Simulation summary

β-GaSe [P63/mmc], sheet, 2 layers by r2SCAN+D3(BJ) → cleavage energy 0.26 J/m²
TiPtNiAl3 [No. 38] by LDA → density of states within about 0.4 eV of the Fermi level 0.536 states/eV per atom
Al2AsSb [R3m], (11-20) surface, 6.3 Å film by WC → electron affinity 4.92 eV
SiO2, film, in (001) orientation,, about 9 Å thick, with Se for the outermost O by HSE06@PBE → calculated band gap 3.47 eV
SrHfSi3O9 [No. 188] by LDA → hole mass (harmonic mean over directions) 2.658 m_e
CdInAlO4 [No. 160] by GGA-PBEsol → lowest optical phonon at the zone centre (negative if imaginary) 68.68 cm⁻¹
CdHg2Te3 [No. 156], Bi replacing Te (Bi(Te)) (next to 1 Cd and 3 Hg), 1 in 12 by PET-OMat-S (machine-learned potential) → substitution energy 1.13 eV
CdO, film, in (10-10) orientation,, about 12 Å thick, with Mg for the outermost Cd by HSE06@PBE → electron affinity 4.68 eV
ilmenite NiTiO3 by r²SCAN (remark: not the ground state) → calculated band gap 2.04 eV
Nb2VSn [Ama2] by AM05 (remark: doubtful) → density of states within about 0.4 eV of the Fermi level 1.112 states/eV per atom
In4GaAs5 [No. 160] by GGA-PBEsol → lattice constant a 4.249 Å, lattice constant c 52.08 Å, density 5.527 g/cm³, mean distance to the nearest neighbour 2.579 Å, shortest distance between two atoms 2.456 Å
zincblende YN, neutral Y vacancy defect (v(Y)), 32-atom cell by GGA-PBE → mean outward shift of the defect site's first shell of neighbours 0.434 Å, largest shift of a host atom 0.434 Å
(0 1 0)-oriented Nb6AsP5 surface [No. 44], 15.1 Å film by GGA-PBE (remark: doubtful: it includes the strain energy of another functional's geometry) → surface energy 2.80 J/m²
Zn6P3ICl2, freestanding sheet by GGA-PBEsol → energy of formation -0.38 eV per atom
Cu2ZnSnS4 [I-4] by GGA-PBE → lattice constant a 5.468 Å, lattice constant c 10.94 Å [experiment: a = 5.455, c = 10.88 Å]
(1 1 1)-oriented YB6 surface [No. 221], 7.0 Å film by GGA-PBEsol (remark: doubtful) → density of states within about 0.2 eV of the Fermi level 0.096 states/eV per atom